Calculated properties

We ran PBE on PtNi3SiGe3 in Pm (+0.8% biaxial strain in the (001) plane) and found that its atomic volume is 14.4 Å³/atom.
We ran rev-vdW-DF2 on hexagonal ZrTaInC in P-6m2 (remark: doubtful: it includes the strain energy of another functional's geometry) and found that its heat of formation is -0.61 eV atom⁻¹.
We ran HSE06 on trigonal YSc2In3N6 in P3m1 (+2% biaxial strain in the (0001) plane) and found that its theoretical band-gap energy is 2.35 eV.
When Zr4C3N in Pm-3m is calculated with r²SCAN, the electronic density of states near the Fermi level (within about 0.2 eV) is 0.178 states/eV per atom, the isotropic shear modulus μ (Hill approximation) is 183.3 GPa, the modulus of elasticity (Hill average) is 438.5 GPa, the elastic stiffness c11 is 498.6 GPa, the elastic stiffness c12 is 111.1 GPa and the elastic stiffness c44 is 176.7 GPa.
When tetragonal PbTiO3 in P4mm is calculated with LDA, the mean high-frequency relative permittivity is 7.167. As measured, it has an electronic permittivity of 7 (300 K).
When AlTaO4 in P-4m2 (at 4.5 GPa) is calculated with MACE-MPA-0 (machine-learned potential), the atomic volume is 9.9 Å³/atom. As measured, AlTaO4 (C2/m) at ambient pressure has a volume of 11.73 Å³/atom (diffraction).
We ran rev-vdW-DF2 on trigonal PbWS3Se in P3m1 (at 3 GPa) and found that its theoretical band-gap energy is 0.00 eV.
We ran PET-OMat-S (machine-learned potential) on trigonal Ga2AlAs2Sb in P3m1 (+1% uniaxial strain along [11-20]) and found that its minimum optical phonon frequency ω_min at the Γ point (imaginary modes negative) is 46.08 cm-1.